DFT results

formula	space group	system	method	remark	result	experimental value
KInSe	Cmcm	on the lattice of KAuSe	DFT-PBEsol	-	near-Fermi-level density of states (DOS, window half-width ≈ 0.2 eV) 0.408 states/eV per atom	-
Ba2In2O5	C2/m	-	PET-OMAD-S (machine-learned potential)	-	cell volume per atom 17.0 Å3/atom	Ba2In2O5 (Ima2): volume = 16.97 Å³/atom (diffraction)
Cu3Au-type MnPt3	-	+1% biaxial strain in the (111) plane	DFT-PBEsol	-	cell volume per atom 14.7 Å3/atom	unstrained MnPt3 (Pm-3m): volume = 14.80 Å³/atom (diffraction)
Lu2BiPO8	C2	-	r2SCAN+rVV10	-	ΔHf -2.71 eV atom⁻¹	-
tetragonal LaFeIrSi2	I-4m2, tetragonal	-	PBEsol+SOC	-	near-Fermi-level density of states (DOS, window half-width ≈ 0.2 eV) 0.545 states/eV per atom	-
rhombohedral ordered Mg0.75Cd0.25Se0.5Te0.5	R3m, rhombohedral	-	DFT-r2SCAN	-	cell volume per atom 30.5 Å3/atom	-
monoclinic BeMg3SeTeS2	Cm, monoclinic	+1.6% uniaxial strain along [010], other dimensions held	mTASK	-	calculated minimum vertical band gap 5.161 eV	-
monoclinic ordered In0.5Ga0.5Te0.25Se0.5S0.25	Cm, monoclinic	-	rVV10	doubtful: the gap is so narrow that the bands may be inverted	me* 0.14 mₑ	-
ZrCuAg	I4mm	-	PET-OMAD-S (machine-learned potential)	-	min. optical phonon freq. at Γ (imag. as negative) 152.1 cm-1	-
Mg2SnSiN4	I-42m	-1.5% uniaxial strain along [100]	DFT-PBEsol	-	cell volume per atom 12.1 Å3/atom	-
orthorhombic TiNbB4	Pmma, orthorhombic	2 + 2 superlattice	DFT-HSE06	-	near-Fermi-level density of states (DOS, window half-width ≈ 0.4 eV) 0.221 states/eV per atom	-
triclinic CuAgZnSiSTe3	P1, triclinic	-0.8% biaxial strain in the (001) plane	MACE-MPA-0 (machine-learned potential)	-	ΔE vs. the undeformed cell 0.521 meV per atom; direction-averaged in-plane stress σip (positive for tension) -0.392 GPa	-
orthorhombic ordered Sn0.5Si0.5HfO4	Cmmm, orthorhombic	-	DFT-HSE06	-	calculated minimum vertical band gap 3.646 eV	-
Zr3Ga	Pm-3n	-	PET-OMAD-S (machine-learned potential)	without LO-TO splitting	maximum zone-center phonon frequency (no LO-TO splitting) 205 cm-1	-
trigonal Al3As2Sb	P3m1, trigonal	+2% biaxial strain in the (0001) plane, other dimensions held	RS-DDH	-	calculated minimum vertical band gap 1.096 eV	-
orthorhombic Y2PdCuAl4	Amm2, orthorhombic	-	DFT-HSE06	-	calculated band gap Eg 0.00 eV	-